Computed values

optB88-vdW gives manganese titanate in R3c (remark: not the ground state) a maximum spin magnetic moment on a single atom of 4.347 μ_B. When it is measured, the ordered moment is 3.9 μB (for Mn, 2 K, neutron diffraction).

SevenNet-l3i5 (machine-learned potential) predicts that F incorporated on the N sublattice (F(N)) (site 2 of 4) in Ti8N5 in P-4m2 (1 in every 10 substituted) has a substitution energy E_sub of 0.26 eV.

PBE0@PBE gives Ga2AlP3 in Imm2 a calculated smallest direct gap of 3.493 eV.

DFT (PBE) predicts that a (010) slab of HfTiN2 in Pmmn (6.6 Å thick layer) has an electron work function of 2.45 eV.

SevenNet-0 (machine-learned potential) predicts that chalcopyrite cadmium silicon arsenide has a mean atomic volume of 25.0 Å³/atom.

DFT-LDA predicts that a (10-11) slab of rhombohedral antimony (7.2 Å thick layer) has a surface energy per unit area of 0.42 J m⁻².

DFT (PBEsol) gives a (110) slab of HfTiSi4 in F222 (8.4 Å thick layer) a density of states within about 0.2 eV of the Fermi energy of 0.588 states/eV per atom.

optB88-vdW gives Cl substituting for S (next to 1 Nb and 2 W) in a sheet of NbW2S6 (1 in 30) a density of states within about 0.4 eV of the Fermi energy of 0.285 states/eV per atom.

DFT (PBEsol) predicts that Sc2AlInO6 in Cm (remark: doubtful: it includes the strain energy of another functional's geometry) has a ScAlO3–ScInO3 mixing energy (C2/m endmembers as reference) of 45.87 meV per atom.

r2SCAN+D3(BJ) predicts that In2Ga2SSe3 in Cm has a hole effective mass (harmonic mean over directions) of 0.284 mₑ.

DFT (PBE) gives a (10-10) slab of nickel monoaluminide in R-3m (4.7 Å thick layer) (remark: doubtful: it includes the strain energy of another functional's geometry) a surface energy per unit area of 1.63 J m⁻².

hybrid DFT (HSE06) predicts that a sheet of BiSbSeTe2 in P2/m (1 layer) has an electron affinity χ of 4.26 eV.

DFT-LDA gives a (100) slab of InGaPAs in Pmn21 (4.1 Å thick layer) (remark: doubtful: it includes the strain energy of another functional's geometry) a surface energy per unit area of 0.63 J m⁻².

DFT (PBEsol) gives a neutral S vacancy (site 1 of 2) in Zn6S2Se3Te in P3m1 (36-atom cell, from the pure elements) a formation enthalpy of 3.65 eV.

DFT-LDA gives AlBNP in Cm (remark: doubtful: it includes the strain energy of another functional's geometry) an E_form of -0.61 eV per atom.

rSCAN gives sodium yttrium sulfide in R-3m (remark: doubtful: it includes the strain energy of another functional's geometry) an E_form of -2.16 eV per atom.

DFT (PBEsol) gives a (111) slab of Ru3Sb in Pm-3m (9.0 Å thick layer) a calculated electronic band gap of 0.00 eV.

DFT (PBEsol) predicts that Ag incorporated on the Ti sublattice (Ag(Ti)) (6-fold site) in ZrTiCu2 in Cm (25% Ag-doped) has a unit-cell parameter a of 6.188 Å, a b-axis lattice constant of 8.277 Å, a cell length c of 4.912 Å, an average bond length at the dopant site (6 nearest neighbors) of 2.709 Å and a ΔV_atom/V_atom of -0.003 %.

DFT (PBE) predicts that a neutral N vacancy (next to 6 Ta) in TaNbN2 in P-6m2 (32-atom cell, from the pure elements) has a formation enthalpy of 4.62 eV.

DFT (PBEsol) gives Sc incorporated on the Zr sublattice (Sc(Zr)) in cubic Laves phase ZrV2 (1 in every 8 substituted) (remark: doubtful) a density of states within about 0.4 eV of the Fermi energy of 1.790 states/eV per atom.

EAM (force field) predicts that a (100) slab of B11 TiCu (7.8 Å thick layer) has a surface energy per unit area of 1.69 J m⁻².

DFT (PBEsol) predicts that a (100) slab of B19 TiPt in Pmma (9.1 Å thick layer) (remark: doubtful: the cells may differ in a second way, such as a distortion that only some of them made, so their differences needn't come from the stated change) has a surface energy per unit area of 2.14 J m⁻².

DFT (PBE) gives Pb incorporated on the In sublattice (Pb(In)) in GaInO3 in R3c (25% Pb-doped) a unit-cell parameter a of 5.379 Å, a cell length c of 14.04 Å, an average bond length at the dopant site (6 nearest neighbors) of 2.356 Å and a ΔV_atom/V_atom of 2.236 %.

PBE+D3 predicts that Al4GeO8 in C2/m has an electron effective mass m* of 0.41 mₑ.